Computed values

We ran r2SCAN on ordered Na<sub>0.5</sub>Li<sub>0.5</sub>CdCl<sub>3</sub> [R3, No. 146] and found that its V/N is 23 A^3/atom.

In experiments on C6H7NO6S2 (P-1), the volume is 10.71 Å³/atom (120 K, diffraction). We ran r2SCAN+rVV10 on C<sub>6</sub>H<sub>7</sub>NO<sub>6</sub>S<sub>2</sub> [P-1, No. 2] and found that its V/N is 10 A^3/atom.

In experiments on Pb8O3(B2O5)(BO3)2 (Aea2), the volume is 15.97 Å³/atom (296 K, diffraction). We ran r2SCAN on Pb<sub>8</sub>O<sub>3</sub>(B<sub>2</sub>O<sub>5</sub>)(BO<sub>3</sub>)<sub>2</sub> [Aea2, No. 41] and found that its V/N is 16 A^3/atom.

When Er<sub>2</sub>Al [Pnma, No. 62] is calculated with r2SCAN, the V/N is 25 A^3/atom.